Computed values

## antimonic oxide (Fdd2, No. 43), (001) plane strained biaxially by +1%
HSE06 results
calculated Eg (direct): 2.706 eV

## Al2Ag2STeSe2 (C2, No. 5), (001) plane strained biaxially by +1%
r2SCAN+D4 results
calculated Eg (direct): 1.774 eV

## Lu2OSeF2 (R-3m, No. 166), +2% biaxial (11-20) strain at constant perpendicular cell length
HSE12+SOC results
calculated Eg (direct): 3.736 eV

## WAlLaO6 (P312, No. 149)
Hartree-Fock results
calculated Eg (direct): 12.79 eV

## Cd2Cu2Ba2S5 (C2/m, No. 12), ε = +2% along [001], all other strain components zero
PBEsol results
calculated Eg (direct): 1.131 eV
observed: unstrained Cd2Cu2Ba2S5 (C2/m): band gap 2.21 eV (UV-vis diffuse reflectance)

## sodium cadmium orthophosphate (I-4, No. 82), +3% biaxial (100) strain at constant perpendicular cell length
r2SCAN+D3(BJ) results
calculated Eg (direct): 3.977 eV

## PbInI2Br (Cm, No. 8), at the lattice parameters of InSnI2Br
r²SCAN results
calculated Eg (direct): 1.888 eV

## ordered W0.5Mo0.5S2 (R3m, No. 160)
DD-RSH-CAM results
calculated Eg (direct): 1.917 eV
observed: W0.5Mo0.5S2 (alloy, 2H, P63/mmc): smallest direct gap 1.94 eV (80 K, reflectance spectroscopy)

## CdBaO2 (Pnma, No. 62), at the lattice parameters of SrCdO2
HISS results
calculated Eg (direct): 3.372 eV

## Al3NAs2 (I-4m2, No. 119), under an applied pressure of 8 GPa
r²SCAN results
calculated Eg (direct): 0.863 eV

## CdAg2GeCl6 (R3, No. 146)
HSE06 results
calculated Eg (direct): 3.886 eV

## Rb2TeSOF4 (Cm, No. 8)
r²SCAN results
calculated Eg (direct): 2.621 eV

## rock salt lead monoselenide (Fm-3m, No. 225), +4.5% [110]/[001] shear strain
TASK results
calculated Eg (direct): 1.290 eV
observed: unstrained PbSe (rocksalt, Fm-3m): smallest direct gap 0.29 eV (300 K)

## CdZn3Mg2Se2Te4 (C2, No. 5)
PBEsol results
calculated Eg (direct): 1.096 eV

## In4HgAs4S (R3m, No. 160), at the lattice parameters of HgIn4P4S
HSE06 results
calculated Eg (direct): 0.657 eV

## SnNaKF6 (P312, No. 149), at the lattice parameters of KNaTiF6
DD-PBE0 results
calculated Eg (direct): 12.46 eV

## TiSi3C4 (Pmm2), +1% biaxial strain in the (001) plane, other dimensions held
HSE06 results
calculated Eg (direct): 2.340 eV

## BaCu2GeSe4 (I222), -1.5% biaxial strain in the (001) plane
HSE06 results
calculated Eg (direct): 1.187 eV
elastic strain energy: 2.427 meV atom⁻¹
mean in-plane stress (negative in compression): -0.991 GPa
observed: unstrained BaCu2GeSe4 (P3121): band gap 1.88 eV (powder)

## AuTlI2 (C2/m, No. 12), uniaxially strained by -0.5% along [001]
DD-r2SCANH results
calculated Eg (direct): 3.564 eV

## In2Sb2S3Se3 (R3m, No. 160), (0001) plane strained biaxially by +2%
HSE06+D3(BJ) results
calculated Eg (direct): 1.347 eV
elastic strain energy: 6.935 meV atom⁻¹
mean in-plane stress (negative in compression): 2.310 GPa

## NaS (Immm)
PBEsol+D3 results
calculated Eg (direct): 1.379 eV

## 2H-zinc monosulfide
r²SCAN results
calculated Eg (direct): 2.789 eV
observed: band gap 3.91 eV (2H, 2 K, gap at Gamma)

## Sb4Se4BrCl3 (P3m1, No. 156), ε = -3.6% along [1-100], all other strain components zero
N12 results
calculated Eg (direct): 0.978 eV

## K6OTe2 (Fm-3m, No. 225)
HSE06 results
calculated Eg (direct): 2.102 eV
hole conductivity effective mass (directional harmonic mean): 0.771 m0